Simulation summary

1. rocksalt rubidium hydride (Fm-3m, cubic): rVV10 ΔE_f -0.25 eV atom⁻¹; vs experimental value: formation enthalpy -52.3 kJ/mol (single crystal, 298 K)
2. cesium mercury tin selenide (Cs2HgSn3Se8) (P2_12_12_1, orthorhombic): RPBE (remark: it relaxed far from the starting structure) ΔE_f -0.59 eV atom⁻¹
3. rhombohedral cesium germanium bromide: optB86b-vdW ΔE_f -1.17 eV atom⁻¹
4. Ce3Ga3Ge2O10S3 (P-62c): rev-vdW-DF2 ΔE_f -2.19 eV atom⁻¹
5. pyrite-type SiAs2 (Pa-3): r2SCAN ΔE_f 0.03 eV atom⁻¹; vs experimental value: SiAs2 (Pbam): formation enthalpy -11.1 kJ/mol, or -0.03835 eV/atom (298 K, direct synthesis drop calorimetry)
6. brannerite-type magnesium metavanadate: HSE06 (remark: it relaxed far from the starting structure) ΔE_f -2.53 eV atom⁻¹; vs experimental value: formation enthalpy -2208.3 kJ/mol (298 K)
7. tetragonal BiOI (P4/nmm): PBE ΔE_f -0.96 eV atom⁻¹
8. B1 chromium nitride: HSE06+D3 ΔE_f -0.91 eV atom⁻¹; vs experimental value: formation enthalpy -123.5 kJ/mol (fcc, 298 K)
9. rock-salt ScN (Fm-3m): HSE06 ΔE_f -2.08 eV atom⁻¹; vs experimental value: formation enthalpy -297.9 kJ/mol, or -1.544 eV/atom (NaCl type, 298 K)
10. KEuPSe4 (P2_1/m, monoclinic): AM05 ΔE_f -0.98 eV atom⁻¹
11. L21 Ni2TaAl: HSE06+D3 ΔE_f -0.52 eV atom⁻¹
12. dimorphite (As4S3) (Pnma): r2SCAN+D3 ΔE_f -0.12 eV atom⁻¹